First-principles data

monoclinic Pd3Pt2In [P2_1/m] was studied in r²SCAN, where its V/N equals 15.7 A^3/atom. monoclinic Rh2RuIrSe8 [P2/m] was studied in r²SCAN, where its V/N equals 19.1 A^3/atom. When KNp(SO4)2 (P-1) is measured, the volume is 13.09 Å³/atom (100 K, diffraction). Within r²SCAN+U, triclinic KNp(SO4)2 [P-1] is found to have a V/N of 13.3 A^3/atom. Cs2TiNb6O18 [P-3m1] was studied in r²SCAN, where its V/N equals 15.1 A^3/atom. Within r²SCAN, tetragonal Bi2CrO6 [P4_2/mnm] is found to have a V/N of 12.9 A^3/atom. Within r²SCAN, orthorhombic YMnSi [Pnma] is found to have a V/N of 19.2 A^3/atom. Within r²SCAN+rVV10, EuBr2·6H2O [P321] is found to have a V/N of 11.1 A^3/atom. Within r²SCAN, cubic TiCoNiGe [F-43m] is found to have a V/N of 12.4 A^3/atom. Within r²SCAN+U, SrV(BO3)2 [P-1] is found to have a V/N of 11.1 A^3/atom. triclinic La3ZnGe [P-1] was studied in r²SCAN, where its V/N equals 29.9 A^3/atom. monoclinic PdV3O9 [C2/c] was studied in r²SCAN, where its V/N equals 15.4 A^3/atom. Within r²SCAN, orthorhombic SrPdPtAl5 [Imm2] is found to have a V/N of 18.9 A^3/atom.